First-principles data

Q: What does r2SCAN give for monoclinic Cu2O4Y (space group #15)?
A: The magnetic moment per atom is 0.0 Bohr magnetons per atom.

Task: estimate the r2SCAN result for orthorhombic B2C6Ca (space group #42).
Answer: volume 11 A^3/atom

Q: What does r2SCAN+D4 give for triclinic Cl2H2N2O6 (space group #2)?
A: The volume is 14 A^3/atom.

Q: What does HSE06 give for tetragonal Ba2Nb3O10Rb (space group #123)?
A: The calculated energy gap is 2.8 eV.

Q: What does r2SCAN give for orthorhombic CoLiMnO4 (space group #74)?
A: The density is 4.76 g/cm^3, the E_hull (compound itself excluded from the hull) is -46 meV per atom and the cohesive energy per atom is 4.91 eV atom⁻¹.

Measurements on B2BaO4 (R3c) find an optical gap of 6.43 eV.
Q: What does HSE06 give for monoclinic B2BaO4 (space group #15)?
A: The calculated energy gap is 6.5 eV.

In the lab, Mo4O11 (Pnma) shows a volume of 15.04 Å³/atom (diffraction).
Q: What does r2SCAN+U give for orthorhombic Mo4O11 (space group #62)?
A: The volume is 15 A^3/atom.

Task: estimate the r2SCAN result for orthorhombic Mn2OSe (space group #33).
Answer: spin polarisation of the current along its most favourable direction 0.0 %, largest altermagnetic band splitting 0.00 eV, mean altermagnetic spin-splitting energy ⟨ΔE⟩ 0.000 eV and energy by which the lowest altermagnetic ordering is favored over its best non-AM competitor -28.1 meV per magnetic atom

Task: estimate the r2SCAN+rVV10 result for monoclinic AuCuS4 (space group #11).
Answer: density 5.68 g/cm^3 and cohesive energy per atom 3.48 eV atom⁻¹

Task: estimate the r2SCAN result for cubic Ir2Te4Zn (space group #227).
Answer: magnetic moment per atom 0.0 Bohr magnetons per atom

Q: What does r2SCAN+U give for orthorhombic LiMnO2 (space group #59)?
A: The calculated energy gap is 1.9 eV.

Task: estimate the r2SCAN result for Th(SO4)(SeO3) (space group Pmn21).
Answer: density 4.01 g/cm^3, E_hull (compound itself excluded from the hull) 28 meV per atom and cohesive energy per atom 5.23 eV atom⁻¹

Q: What does rev-vdW-DF2 give for Au4I3Cl (space group Pmm2)?
A: The density is 8.07 g/cm^3 and the E_hull (compound itself excluded from the hull) is 20 meV per atom.

Task: estimate the r2SCAN result for rhombohedral Hf3Lu4O12 (space group #146).
Answer: magnetic moment per atom 0.0 Bohr magnetons per atom

Task: estimate the r2SCAN+D4 result for Ga2Te3 (space group Cc).
Answer: magnetic moment per atom 0.0 Bohr magnetons per atom

Q: What does r2SCAN give for orthorhombic GdPd2Si (space group #62)?
A: The density is 9.28 g/cm^3, the E_hull (compound itself excluded from the hull) is -18 meV per atom, the cohesive energy per atom is 5.18 eV atom⁻¹ and the Fermi-level density of states is 0.40 per eV per atom.

Task: estimate the r2SCAN result for orthorhombic BaCa3Cu (space group #63).
Answer: heat of formation 0.0 eV atom⁻¹

Task: estimate the evGW0 from PBE result for monoclinic C2Mg (space group #15).
Answer: minimum direct band gap (evGW0) 6.46 eV

Task: estimate the r2SCAN+U result for CaMnO2 (space group C2/c).
Answer: heat of formation -2.6 eV atom⁻¹

Task: estimate the r2SCAN+rVV10 result for orthorhombic K2N2Ti (space group #72) (treated as non-magnetic).
Answer: shear modulus μ 20 GPa and Young's modulus 54 GPa

Task: estimate the r2SCAN result for tetragonal Al7Mo3V2Zn8 (space group #139).
Answer: density 6.43 g/cm^3, E_hull (compound itself excluded from the hull) 21 meV per atom, cohesive energy per atom 3.38 eV atom⁻¹ and Fermi-level density of states 0.20 per eV per atom

Task: estimate the PBE result for cubic BBeNi (space group #216).
Answer: heat of formation -0.1 eV atom⁻¹

Task: estimate the r2SCAN result for monoclinic BaH3N (space group #11).
Answer: volume 13 A^3/atom

In the lab, ScS (Fm-3m) shows a formation enthalpy of -2.14 eV/atom (NaCl type, 298 K).
Q: What does r2SCAN+rVV10 give for rock-salt ScS (space group Fm-3m)?
A: The heat of formation is -2.1 eV atom⁻¹.